Calculated properties

germanium dioxide (GeO2) in #56 was studied in r2SCAN0, where its calculated band gap equals 6.46 eV. In experiments on GeO2 (rutile, P42/mnm), the band gap is 4.68 eV (10 K, optical absorption).